Computed values

r²SCAN's bands with HSE06's correction to the gap (with spin-orbit coupling) run on cubic cadmium orthosilicate (Fd-3m, no. 227), temperature: 300, carriers: electrons, doping: 19 finished: calculated band gap with spin-orbit coupling = 2.87 eV
r²SCAN run on CaZn(SCN)4 (C2) finished: calculated least direct gap = 3.79 eV
HSE06 with 35% exact exchange run on beta-magnesium silver antimonide, share: 35 finished: band gap by HSE06 with 35% exact exchange = 0.00 eV [measured: MgAgSb (I-4c2): band gap = 0.16 eV (estimate from experiment)]
r²SCAN+rVV10 run on tetragonal LiK5O2S (P4/mmm, no. 123) finished: formation energy = -1.33 eV/atom
vdW-DF-cx run on rhombohedral stannous selenide (R-3m, no. 166) finished: magnetic moment = 0.00 μB/atom
G0W0 from r²SCAN run on rhombohedral BaTiO3 (R3m), gap: G0W0, wavelength: 589, thickness: 500 finished: calculated band gap by G0W0 to which the spectrum is moved = 4.08 eV [measured: BaTiO3 (tetragonal, P4mm): band gap = 3.2 eV (approximate)]
r²SCAN run on cubic LaLiRb2F6 (Fm-3m, no. 225) (remark: without LO-TO splitting) finished: highest zone-center phonon = 474 cm-1
PBEsol run on Sc2ON (I41/amd) finished: formation energy = -2.67 eV/atom
r²SCAN run on hexagonal Sn6SrBa (P-6m2, no. 187) finished: volume = 31.0 Å³/atom
r²SCAN+rVV10 with independent particles and HSE06's gap, at long wavelengths run on monoclinic Bi2ICl (C2/m, no. 12), gap: HSE06, wavelength: 589, thickness: 500 finished: long-wave refractive index by independent particles = 2.99, long-wave birefringence by independent particles = 0.252
r²SCAN+rVV10 run on cubic ScLiRb2Cl6 (Fm-3m, no. 225) finished: calculated band gap = 4.22 eV
r²SCAN run on orthorhombic BiReNb4Ti2 (Pmmm, no. 47) finished: formation energy = -0.10 eV/atom
r²SCAN+rVV10 with independent particles and HSE06's gap, at 589 nm run on hexagonal boron trisulfide (P63/m, no. 176) finished: birefringence at 589 nm, if that lies below the direct gap = 0.767, refractive index at 589 nm, if that lies below the direct gap = 2.34
rev-vdW-DF2 run on K2(NH3)H2 (Cm) finished: volume = 15.5 Å³/atom
r²SCAN run on Ti2NbW3O7 (P4mm) finished: volume = 11.1 Å³/atom
r²SCAN, from the optical spectrum run on MgPd4Al3 (Im-3m) finished: plasma energy of the free electrons = 7.69 eV
r²SCAN+rVV10 run on cubic GaAc3N (Pm-3m, no. 221) finished: energy above competing phases = 23 meV/atom, states at Fermi level = 0.40 per eV per atom
G0W0 from r²SCAN (with r²SCAN's spin-orbit coupling added) run on Tl2(OH)Br (P21/m) finished: calculated least direct gap by G0W0 with spin-orbit coupling = 3.16 eV, calculated excess of the least direct gap over the band gap by G0W0 with spin-orbit coupling = 0.25 eV
r²SCAN run on rhombohedral RaPoO3 (R3c, no. 161) finished: magnetic moment = 0.00 μB/atom
r²SCAN run on trigonal LiAlSe2O6 (P3, no. 143) finished: magnetic moment = 0.00 μB/atom
r²SCAN+rVV10 run on rhombohedral AlIn3Se4 (R3m, no. 160) finished: density-of-states mass of the electrons = 0.15 mₑ, electron mass in the lightest direction = 0.14 mₑ, electron mass in the heaviest direction = 0.17 mₑ, electrons' distance to the next band at their edge = 0.32 eV, density-of-states mass of the holes = 0.76 mₑ, hole mass in the lightest direction = 0.14 mₑ
G0W0 from r²SCAN run on triclinic CsSbCO3F2 (P1, no. 1) finished: least direct gap by G0W0 from r2SCAN = 7.23 eV, excess of the least direct gap over the band gap by G0W0 from r2SCAN = 0.02 eV
PBEsol run on hexagonal ZnCaC3 (P6/mmm, no. 191) finished: magnetic moment = 0.00 μB/atom
r²SCAN+rVV10 run on monoclinic Rb2TeS4 (C2/m, no. 12) finished: density = 3.52 g/cm³, energy above competing phases = 0 meV/atom, cohesive energy = 3.11 eV/atom